Computed values

[a learned potential, on a structure that the potential relaxed and DFT didn't] LiAl4S7 in P3m1: volume by a learned potential, on a structure that it relaxed and DFT didn't = 19.53 Å³ per atom, formation energy by a learned potential, on a structure that it relaxed and DFT didn't = -1.178 eV per atom, energy above rivals by a learned potential, on a structure that it relaxed and DFT didn't = 160 meV per atom
[a learned potential, on a structure that the potential relaxed and DFT didn't] Ba5Bi5O13 in P4/m: volume by a learned potential, on a structure that it relaxed and DFT didn't = 17.31 Å³ per atom, formation energy by a learned potential, on a structure that it relaxed and DFT didn't = -2.044 eV per atom, energy above rivals by a learned potential, on a structure that it relaxed and DFT didn't = 35 meV per atom
[a learned potential, on a structure that the potential relaxed and DFT didn't] Ta12W8SbS3 in P4mm: volume by a learned potential, on a structure that it relaxed and DFT didn't = 17.22 Å³ per atom, formation energy by a learned potential, on a structure that it relaxed and DFT didn't = -0.312 eV per atom, energy above rivals by a learned potential, on a structure that it relaxed and DFT didn't = 55 meV per atom
[a learned potential, on a structure that the potential relaxed and DFT didn't] Y2Sc6Ge2S7 in P-31m: volume by a learned potential, on a structure that it relaxed and DFT didn't = 20.17 Å³ per atom, formation energy by a learned potential, on a structure that it relaxed and DFT didn't = -1.915 eV per atom, energy above rivals by a learned potential, on a structure that it relaxed and DFT didn't = 9 meV per atom
[a learned potential, on a structure that the potential relaxed and DFT didn't] MnPd6Bi in R-3m: volume by a learned potential, on a structure that it relaxed and DFT didn't = 15.58 Å³ per atom, formation energy by a learned potential, on a structure that it relaxed and DFT didn't = -0.323 eV per atom, energy above rivals by a learned potential, on a structure that it relaxed and DFT didn't = 2 meV per atom
[a learned potential, on a structure that the potential relaxed and DFT didn't] Pb2MnO4 in P42/mbc: volume by a learned potential, on a structure that it relaxed and DFT didn't = 15.03 Å³ per atom, formation energy by a learned potential, on a structure that it relaxed and DFT didn't = -1.463 eV per atom, energy above rivals by a learned potential, on a structure that it relaxed and DFT didn't = 22 meV per atom; vs expt.: Pb2MnO4 (P-421c): volume = 14.98 Å³/atom (diffraction)
[a learned potential, on a structure that the potential relaxed and DFT didn't] V10CoSi in Pmmm: volume by a learned potential, on a structure that it relaxed and DFT didn't = 13.08 Å³ per atom, formation energy by a learned potential, on a structure that it relaxed and DFT didn't = -0.135 eV per atom, energy above rivals by a learned potential, on a structure that it relaxed and DFT didn't = 66 meV per atom
[a learned potential, on a structure that the potential relaxed and DFT didn't] MnTi2O6 in Fddd: volume by a learned potential, on a structure that it relaxed and DFT didn't = 10.87 Å³ per atom, formation energy by a learned potential, on a structure that it relaxed and DFT didn't = -2.736 eV per atom, energy above rivals by a learned potential, on a structure that it relaxed and DFT didn't = 51 meV per atom
[a learned potential, on a structure that the potential relaxed and DFT didn't] MnFe5Si4 in R-3m: volume by a learned potential, on a structure that it relaxed and DFT didn't = 10.54 Å³ per atom, formation energy by a learned potential, on a structure that it relaxed and DFT didn't = -0.341 eV per atom, energy above rivals by a learned potential, on a structure that it relaxed and DFT didn't = 11 meV per atom
[a learned potential, on a structure that the potential relaxed and DFT didn't] NiHg3 in Pm-3m: volume by a learned potential, on a structure that it relaxed and DFT didn't = 17.79 Å³ per atom, formation energy by a learned potential, on a structure that it relaxed and DFT didn't = 0.132 eV per atom, energy above rivals by a learned potential, on a structure that it relaxed and DFT didn't = 189 meV per atom
[a learned potential, on a structure that the potential relaxed and DFT didn't] Cs7KSc20O34 in P2/m: volume by a learned potential, on a structure that it relaxed and DFT didn't = 16.03 Å³ per atom, formation energy by a learned potential, on a structure that it relaxed and DFT didn't = -3.390 eV per atom, energy above rivals by a learned potential, on a structure that it relaxed and DFT didn't = 97 meV per atom
[a learned potential, on a structure that the potential relaxed and DFT didn't] Na6Ba3Zr26N39 in P3: volume by a learned potential, on a structure that it relaxed and DFT didn't = 14.33 Å³ per atom, formation energy by a learned potential, on a structure that it relaxed and DFT didn't = -1.507 eV per atom, energy above rivals by a learned potential, on a structure that it relaxed and DFT didn't = 44 meV per atom
[a learned potential, on a structure that the potential relaxed and DFT didn't] BaZr5P6 in P-3m1: volume by a learned potential, on a structure that it relaxed and DFT didn't = 20.12 Å³ per atom, formation energy by a learned potential, on a structure that it relaxed and DFT didn't = -1.404 eV per atom, energy above rivals by a learned potential, on a structure that it relaxed and DFT didn't = 68 meV per atom
[a learned potential, on a structure that the potential relaxed and DFT didn't] TaW3Si2 in P-62m: volume by a learned potential, on a structure that it relaxed and DFT didn't = 14.85 Å³ per atom, formation energy by a learned potential, on a structure that it relaxed and DFT didn't = -0.220 eV per atom, energy above rivals by a learned potential, on a structure that it relaxed and DFT didn't = 72 meV per atom
[a learned potential, on a structure that the potential relaxed and DFT didn't] CaLuGe3 in Pmmn: volume by a learned potential, on a structure that it relaxed and DFT didn't = 21.37 Å³ per atom, formation energy by a learned potential, on a structure that it relaxed and DFT didn't = -0.596 eV per atom, energy above rivals by a learned potential, on a structure that it relaxed and DFT didn't = 55 meV per atom
[a learned potential, on a structure that the potential relaxed and DFT didn't] Pt3Ga2 in Pnma: volume by a learned potential, on a structure that it relaxed and DFT didn't = 15.92 Å³ per atom, formation energy by a learned potential, on a structure that it relaxed and DFT didn't = -0.574 eV per atom, energy above rivals by a learned potential, on a structure that it relaxed and DFT didn't = 62 meV per atom
[a learned potential, on a structure that the potential relaxed and DFT didn't] NaZr9N6S6 in P-62m: volume by a learned potential, on a structure that it relaxed and DFT didn't = 16.47 Å³ per atom, formation energy by a learned potential, on a structure that it relaxed and DFT didn't = -1.769 eV per atom, energy above rivals by a learned potential, on a structure that it relaxed and DFT didn't = 95 meV per atom
[a learned potential, on a structure that the potential relaxed and DFT didn't] KWN2 in P63/mmc: volume by a learned potential, on a structure that it relaxed and DFT didn't = 12.43 Å³ per atom, formation energy by a learned potential, on a structure that it relaxed and DFT didn't = -0.254 eV per atom, energy above rivals by a learned potential, on a structure that it relaxed and DFT didn't = 169 meV per atom
[a learned potential, on a structure that the potential relaxed and DFT didn't] Mn4IrB5 in Cmcm: volume by a learned potential, on a structure that it relaxed and DFT didn't = 8.78 Å³ per atom, formation energy by a learned potential, on a structure that it relaxed and DFT didn't = -0.312 eV per atom, energy above rivals by a learned potential, on a structure that it relaxed and DFT didn't = 71 meV per atom
[a learned potential, on a structure that the potential relaxed and DFT didn't] Hf3Sb2N2 in R-3m: volume by a learned potential, on a structure that it relaxed and DFT didn't = 17.40 Å³ per atom, formation energy by a learned potential, on a structure that it relaxed and DFT didn't = -1.179 eV per atom, energy above rivals by a learned potential, on a structure that it relaxed and DFT didn't = 149 meV per atom
[a learned potential, on a structure that the potential relaxed and DFT didn't] KCu2VO5 in P4mm: volume by a learned potential, on a structure that it relaxed and DFT didn't = 13.87 Å³ per atom, formation energy by a learned potential, on a structure that it relaxed and DFT didn't = -1.557 eV per atom, energy above rivals by a learned potential, on a structure that it relaxed and DFT didn't = 141 meV per atom
[a learned potential, on a structure that the potential relaxed and DFT didn't] HoScSe in P4/nmm: volume by a learned potential, on a structure that it relaxed and DFT didn't = 24.10 Å³ per atom, formation energy by a learned potential, on a structure that it relaxed and DFT didn't = -1.310 eV per atom, energy above rivals by a learned potential, on a structure that it relaxed and DFT didn't = 33 meV per atom
[a learned potential, on a structure that the potential relaxed and DFT didn't] Hf2Nb3CuSi3 in Pnma: volume by a learned potential, on a structure that it relaxed and DFT didn't = 16.36 Å³ per atom, formation energy by a learned potential, on a structure that it relaxed and DFT didn't = -0.652 eV per atom, energy above rivals by a learned potential, on a structure that it relaxed and DFT didn't = 47 meV per atom
[a learned potential, on a structure that the potential relaxed and DFT didn't] RbInMo8O16 in P-1: volume by a learned potential, on a structure that it relaxed and DFT didn't = 13.41 Å³ per atom, formation energy by a learned potential, on a structure that it relaxed and DFT didn't = -1.893 eV per atom, energy above rivals by a learned potential, on a structure that it relaxed and DFT didn't = 55 meV per atom
[a learned potential, on a structure that the potential relaxed and DFT didn't] ScPt5Al in P4/mmm: volume by a learned potential, on a structure that it relaxed and DFT didn't = 15.67 Å³ per atom, formation energy by a learned potential, on a structure that it relaxed and DFT didn't = -0.871 eV per atom, energy above rivals by a learned potential, on a structure that it relaxed and DFT didn't = 115 meV per atom
[a learned potential, on a structure that the potential relaxed and DFT didn't] CaSiO3 in Pnma: volume by a learned potential, on a structure that it relaxed and DFT didn't = 12.77 Å³ per atom, formation energy by a learned potential, on a structure that it relaxed and DFT didn't = -3.269 eV per atom, energy above rivals by a learned potential, on a structure that it relaxed and DFT didn't = 149 meV per atom; vs expt.: CaSiO3 (P-1): volume = 12.56 Å³/atom (diffraction); CaSiO3 (phase not stated): formation enthalpy = -1634.9 kJ/mol, or -3.3889 eV/atom (single crystal, 298 K)
[a learned potential, on a structure that the potential relaxed and DFT didn't] CaBi2O6 in P321: volume by a learned potential, on a structure that it relaxed and DFT didn't = 13.86 Å³ per atom, formation energy by a learned potential, on a structure that it relaxed and DFT didn't = -1.460 eV per atom, energy above rivals by a learned potential, on a structure that it relaxed and DFT didn't = 22 meV per atom
[a learned potential, on a structure that the potential relaxed and DFT didn't] Ni3Ir2Be4Si2 in Immm: volume by a learned potential, on a structure that it relaxed and DFT didn't = 10.69 Å³ per atom, formation energy by a learned potential, on a structure that it relaxed and DFT didn't = -0.490 eV per atom, energy above rivals by a learned potential, on a structure that it relaxed and DFT didn't = 84 meV per atom
[a learned potential, on a structure that the potential relaxed and DFT didn't] Ba4Pt4In in Immm: volume by a learned potential, on a structure that it relaxed and DFT didn't = 28.55 Å³ per atom, formation energy by a learned potential, on a structure that it relaxed and DFT didn't = -0.653 eV per atom, energy above rivals by a learned potential, on a structure that it relaxed and DFT didn't = 71 meV per atom
[a learned potential, on a structure that the potential relaxed and DFT didn't] YTe3 in P31m: volume by a learned potential, on a structure that it relaxed and DFT didn't = 33.38 Å³ per atom, formation energy by a learned potential, on a structure that it relaxed and DFT didn't = -0.888 eV per atom, energy above rivals by a learned potential, on a structure that it relaxed and DFT didn't = 203 meV per atom
[a learned potential, on a structure that the potential relaxed and DFT didn't] VCoB8 in P21212: volume by a learned potential, on a structure that it relaxed and DFT didn't = 7.44 Å³ per atom, formation energy by a learned potential, on a structure that it relaxed and DFT didn't = -0.165 eV per atom, energy above rivals by a learned potential, on a structure that it relaxed and DFT didn't = 128 meV per atom
[a learned potential, on a structure that the potential relaxed and DFT didn't] NaPd2Be in P4/mmm: volume by a learned potential, on a structure that it relaxed and DFT didn't = 14.19 Å³ per atom, formation energy by a learned potential, on a structure that it relaxed and DFT didn't = -0.336 eV per atom, energy above rivals by a learned potential, on a structure that it relaxed and DFT didn't = 66 meV per atom